Calculated properties

Formula	Space group	System	Functional	Result	experiment
Sc2InAlN4	P2/m	-	PBEsol	avg. NN distance at the Al site (6 neighbors) 2.159 Å	-
NbCoAl	Amm2	-1% uniaxial strain parallel to [010]	PET-OMat-S (machine-learned potential)	E_strain 1.234 meV per atom; σ (uniaxial, tension positive) -2.751 GPa	-
gold	Fm-3m	-	PBE	DOS within ~0.2 eV of E_F 0.283 states/eV per atom; average band velocity magnitude at E_F 13.43 10⁵ m/s; G_VRH 20.59 GPa; aggregate Young's modulus Y (VRH) 59.00 GPa; C11 162.2 GPa; C12 137.9 GPa	shear modulus = 27 GPa, Young's modulus = 77 GPa (298 K, commercially pure), C11 = 186 GPa (single crystal, 298 K, adiabatic), C12 = 164 GPa (single crystal, 298 K, adiabatic)
Zn2SnSiO6	R3	+2% isotropic strain within the (0001) plane	PBE	a-axis lattice constant 5.237 Å; c lattice constant 13.84 Å; theoretical density 5.661 g cm⁻³; mean NN distance 1.907 Å; min. Si–1NN distance 1.803 Å; largest Si–ligand distance in the first coordination shell 1.895 Å	-